Calculated properties

According to DFT (PBE), the (1 1 0) face of alpha-SnS (Pnma, No. 62) (3.8 Å film) has an ionization energy of 5.25 eV. In experiments on SnS (Pnma), the ionisation energy is 4.71 eV (single crystal, 300 K, XPS). At the DFT (PBEsol) level, the (101̄0) face of wurtzite AlP (P6₃mc, No. 186) (16.7 Å film) shows an ionization energy of 5.64 eV. At the PBE+D3(BJ) level, a nanosheet of PtPdS₄ (P2/m, No. 10) (2 layers) shows an ionization energy of 5.45 eV. At the DFT (LDA) level, a nanosheet of ZrSn₂S₆ (C2/m, No. 12) (2 layers) shows an ionization energy of 6.76 eV. According to DFT (PBEsol), the (0 0 1) face of MgTa₂O₆ (P4₂/mnm, No. 136) (4.6 Å film) has an ionization energy of 7.30 eV. At the DFT (r2SCAN) level, the (0 1 0) face of In₃GaSb₄ (Cm, No. 8) (11.6 Å film) shows an ionization energy of 4.75 eV. According to revTPSS, the (112̄0) face of Al₂PAs (R3m, No. 160) (13.8 Å film) has an ionization energy of 5.55 eV. At the hybrid DFT (HSE06) level, the (112̄0) face of GaAl₂Sb₃ (P3m1, No. 156) (10.9 Å film) shows an ionization energy of 5.12 eV. At the r2SCAN+D3(BJ) level, the (1 1 0) face of Li₂ClF (P4/mmm, No. 123) (11.9 Å film) (remark: doubtful: the cells may differ in a second way, such as a distortion that only some of them made, so their differences needn't come from the stated change) shows an ionization energy of 7.86 eV. At the DFT (PBE) level, the (1 0 0) face of In₃As₂Sb (Imm2, No. 44) (4.5 Å film) shows an ionization energy of 4.99 eV. At the rev-vdW-DF2 level, a nanosheet of Hf₂SnS₆ (C2/m, No. 12) (2 layers) shows an ionization energy of 6.70 eV. At the RPBE+D3 level, the (1 1 0) face of Sn₂GeSi (C2/m, No. 12) (18.3 Å film, hydrogen-capped) shows an ionization energy of 4.46 eV. According to revPBE, the (0001) face of corundum-type In₂O₃ (R3̄c, No. 167) (12.1 Å film) has an ionization energy of 6.20 eV. In the lab, In2O3 (Ia-3) shows an ionisation energy of 8.15 eV. According to DFT (PBE), the (1 1 0) face of Cs₂Pt₃S₂Se₂ (Fmm2, No. 42) (5.6 Å film) has an ionization energy of 3.32 eV. At the rev-vdW-DF2 level, a nanosheet of AgNO₂ (Imm2, No. 44) (1 layer) shows an ionization energy of 6.62 eV. At the DFT (LDA) level, the (0 0 1) face of thenardite (Na₂SO₄) (Fddd, No. 70) (6.2 Å film) shows an ionization energy of 7.16 eV. According to PBE+D3(BJ), a nanosheet of Sn₄SSe₇ (Pm, No. 6) (2 layers) (remark: doubtful) has an ionization energy of 5.99 eV. According to HSE06@PBE, the (0 0 1) face of WSBr (F4̄3m, No. 216) (15.1 Å film) has an ionization energy of 4.87 eV. At the PBE+D3 level, a nanosheet of Bi₂Te₃ (R3̄m, No. 166) (2 layers) shows an ionization energy of 4.98 eV. In the lab, Bi2Te3 (R-3m) shows an ionisation energy of 5.3 eV (photoemission threshold). At the DFT (PBEsol) level, Si substituting for C in a sheet of C (under +3.2% of biaxial strain in its plane, 1 in 32) shows an ionization energy of 4.50 eV. At the PW91 level, the (11-20) surface of wurtzite GaAs (P63mc) (6.0 Å film) shows an ionization energy of 5.36 eV. Experiment gives GaAs (F-43m) an ionisation energy of 5.5 eV (photoemission threshold). At the DFT (LDA) level, a sheet of WSeTe (P63mc) (2 layers) (remark: doubtful) shows an ionization energy of 5.55 eV. At the PBE+D3(BJ) level, a nanosheet of Sb₂STe₂ (R3m, No. 160) (3 layers) (remark: doubtful) shows an ionization energy of 3.95 eV. At the rev-vdW-DF2 level, a sheet of BAs (P63/mmc) (4 layers) shows an ionization energy of 5.19 eV. At the DFT (PBE) level, the (0 1 0) face of β-NaFeO2-type LiInSe₂ (4.3 Å film) shows an ionization energy of 6.15 eV. According to DFT (PBEsol), the (1 1 0) face of gamma-CuI (10.5 Å film) has an ionization energy of 4.67 eV. In the lab, CuI (F-43m) shows an ionisation energy of 5.2 eV. According to revTPSS, the (1 1 0) face of rock salt CaSe (Fm3̄m, No. 225) (10.5 Å film) has an ionization energy of 4.28 eV. At the DFT (PBE) level, the (0001) face of β-Si₃N₄ (4.4 Å film) shows an ionization energy of 5.84 eV. According to DFT (PBEsol), the (010) surface of ZrS2 (P21/c) (6.3 Å film) has an ionization energy of 4.40 eV. As measured, ZrS2 (P-3m1) has an ionisation energy of 6.9 eV (single crystal, (001) face, photoemission threshold). At the r2SCAN+D3(BJ) level, the (112̄0) face of BeSiP₂ (R3m, No. 160) (9.0 Å film) shows an ionization energy of 5.52 eV. According to DFT (LDA), a nanosheet of InGaSe₂ (Cm, No. 8) (2 layers) has an ionization energy of 5.65 eV. At the hybrid DFT (HSE06) level, a nanosheet of Bi₃SbSe₆ (remark: doubtful) shows an ionization energy of 6.13 eV.